{"formula": "Rb3OCl", "sg": "Cmcm", "xc": "r2SCAN meta-GGA", "cell volume per atom [Å³/atom]": 30.4}
{"formula": "tetragonal Cu1 Sb3 Zr2", "sg": "P-4m2", "xc": "r²SCAN+rVV10", "cell volume per atom [Å³/atom]": 22.0, "expt.": "volume 22.51 Å³/atom (diffraction)"}
{"formula": "tetragonal Al1 In1 Mg1 Pd4", "sg": "P4/mmm", "xc": "r2SCAN meta-GGA", "cell volume per atom [Å³/atom]": 16.4}
{"formula": "tetradymite-type Bi2Te2Se", "sg": "R-3m", "xc": "r²SCAN+rVV10", "cell volume per atom [Å³/atom]": 33.4}
{"formula": "orthorhombic Cr1 F4 Li1", "sg": "Cmmm", "xc": "r2SCAN meta-GGA", "cell volume per atom [Å³/atom]": 10.6}
{"formula": "tetragonal Cu5 Li9 Si5", "sg": "I-4", "xc": "r2SCAN meta-GGA", "cell volume per atom [Å³/atom]": 12.6}
{"formula": "tetragonal Al1 Sc1 Te1", "sg": "P4/nmm", "xc": "r²SCAN+rVV10", "cell volume per atom [Å³/atom]": 22.8}
{"formula": "rhombohedral Be1 Li2 Si1", "sg": "R3m", "xc": "r2SCAN meta-GGA", "cell volume per atom [Å³/atom]": 13.9}
{"formula": "trigonal C1 Tl2 Y2", "sg": "P-3m1", "xc": "r²SCAN+rVV10", "cell volume per atom [Å³/atom]": 23.2}
{"formula": "layered LiCrO2", "sg": "R-3m", "xc": "r²SCAN+U", "cell volume per atom [Å³/atom]": 8.7, "expt.": "volume 8.76 Å³/atom (diffraction)"}
{"formula": "tetragonal As2 Be1 Si1", "sg": "P-4m2", "xc": "r2SCAN meta-GGA", "cell volume per atom [Å³/atom]": 18.9}
{"formula": "tetragonal Ba4 Pt1 S3", "sg": "P4/mmm", "xc": "r2SCAN meta-GGA", "cell volume per atom [Å³/atom]": 33.0}
{"formula": "cubic Ca1 Hg2 Y1", "sg": "Fm-3m", "xc": "DFT (PBEsol)", "cell volume per atom [Å³/atom]": 24.9}
{"formula": "tetragonal Nb5 Zn1 Zr2", "sg": "P4mm", "xc": "r2SCAN meta-GGA", "cell volume per atom [Å³/atom]": 18.7}
{"formula": "NHF6", "sg": "P3m1", "xc": "r²SCAN+rVV10", "cell volume per atom [Å³/atom]": 12.5}
{"formula": "orthorhombic Cd1 Cr1 O4", "sg": "Pmn21", "xc": "r²SCAN+rVV10", "cell volume per atom [Å³/atom]": 13.1, "expt.": "Cd1 Cr1 O4 (Cmcm): volume 14.29 Å³/atom (diffraction)"}
{"formula": "Tl3NbO4", "sg": "Ama2", "xc": "r2SCAN meta-GGA", "cell volume per atom [Å³/atom]": 20.7}
{"formula": "orthorhombic O3 Pb1 Sr2", "sg": "Imm2", "xc": "r²SCAN+rVV10", "cell volume per atom [Å³/atom]": 17.2}
{"formula": "tetragonal Br1 N1 Th1", "sg": "P4/nmm", "xc": "r2SCAN meta-GGA", "cell volume per atom [Å³/atom]": 22.5}
{"formula": "cubic Rh1 S1 Sb1", "sg": "P213", "xc": "r²SCAN+rVV10", "cell volume per atom [Å³/atom]": 18.4}
{"formula": "rhombohedral Li1 S2 Ta1", "sg": "R3m", "xc": "r2SCAN meta-GGA", "cell volume per atom [Å³/atom]": 15.7}
{"formula": "Cu3Au-type TiIr3", "xc": "r2SCAN meta-GGA", "cell volume per atom [Å³/atom]": 14.3, "expt.": "volume 14.21 Å³/atom (diffraction)"}
{"formula": "triclinic Ca1 Ga2 Ge2 O8", "sg": "P-1", "xc": "r2SCAN meta-GGA", "cell volume per atom [Å³/atom]": 12.6}
{"formula": "triclinic Au1 Sb8", "sg": "P-1", "xc": "r2SCAN meta-GGA", "cell volume per atom [Å³/atom]": 29.5}